DFT results

[r2SCAN meta-GGA] Na2(IO3)(OH) in Pmn21: volume per atom = 13.3 Å3/atom
[r2SCAN meta-GGA] CaLaPt4 in F-43m: volume per atom = 19.3 Å3/atom
[r2SCAN+U] FeNb3P6O24 in R3, No. 146: volume per atom = 14.1 Å3/atom
[r2SCAN meta-GGA] Hf2MnPd in Fm-3m: volume per atom = 16.8 Å3/atom
[r2SCAN meta-GGA] YTb2Li3S6 in C2/m, No. 12: volume per atom = 20.5 Å3/atom
[r2SCAN meta-GGA] Pd6Ni2Fe in P-3, No. 147: volume per atom = 13.9 Å3/atom
[r2SCAN meta-GGA] Sc6UO12 in R-3: volume per atom = 11.9 Å3/atom
[r2SCAN meta-GGA] Ga7AuLa2 in P4mm, No. 99: volume per atom = 20.5 Å3/atom
[r2SCAN meta-GGA] Al2Th2C3 in Pnnm, No. 58: volume per atom = 15.8 Å3/atom
[r2SCAN meta-GGA] HoGa3 in Pm-3m: volume per atom = 18.7 Å3/atom; vs experiment: volume = 18.99 Å³/atom (diffraction)
[r2SCAN+U+rVV10] InMnLiI4 in P2_1/m, No. 11: volume per atom = 36.4 Å3/atom
[r2SCAN+rVV10] GaAcSe2 in P2_1/m, No. 11: volume per atom = 26.7 Å3/atom
[r2SCAN+rVV10] Bi4Ba10O3 in I4/mmm, No. 139: volume per atom = 33.8 Å3/atom
[r2SCAN meta-GGA] CuIrRhSi in F-43m, No. 216: volume per atom = 12.6 Å3/atom
[r2SCAN meta-GGA] Zn2Y2Se in R-3m, No. 166: volume per atom = 22.1 Å3/atom
[r2SCAN+rVV10] Tl2U3Te6 in C2/m: volume per atom = 37.5 Å3/atom
[r2SCAN meta-GGA] Y4Pt3Ag in R-3m: volume per atom = 21.7 Å3/atom
[r2SCAN meta-GGA] Ti2AgGa3 in Imm2: volume per atom = 15.9 Å3/atom
[r2SCAN meta-GGA] ScMgIrZn in F-43m: volume per atom = 16.4 Å3/atom
[r2SCAN+rVV10] C12H10N4O3 in P-1, No. 2: volume per atom = 9.3 Å3/atom
[r2SCAN+rVV10] C14H16F5N3O in P-1, No. 2: volume per atom = 9.3 Å3/atom
[r2SCAN meta-GGA] Np3AgTl4O12 in Im-3m, No. 229: volume per atom = 16.2 Å3/atom
[r2SCAN meta-GGA] RuAgF6 in R-3, No. 148: volume per atom = 14.7 Å3/atom
[r2SCAN meta-GGA] AlAgCaF6 in P-31c, No. 163: volume per atom = 13.9 Å3/atom
[r2SCAN+rVV10] MnLa7Br12 in P-1, No. 2: volume per atom = 35.5 Å3/atom
[r2SCAN meta-GGA] ScAgSi in Pnma: volume per atom = 17.7 Å3/atom
[r2SCAN meta-GGA] Pt5Rh6Fe in Immm, No. 71: volume per atom = 14.3 Å3/atom
[r2SCAN meta-GGA] AgAu7In2Bi2 in C2/m: volume per atom = 22.2 Å3/atom
[r2SCAN+rVV10] LaCs3P2S8 in P2_1, No. 4: volume per atom = 29.0 Å3/atom
[r2SCAN+rVV10] ThNa3I7 in Cm, No. 8: volume per atom = 42.4 Å3/atom
[r2SCAN meta-GGA] TiNi6Al5 in Immm: volume per atom = 12.0 Å3/atom
[r2SCAN+rVV10] IrNa2KCl6 in R3, No. 146: volume per atom = 24.9 Å3/atom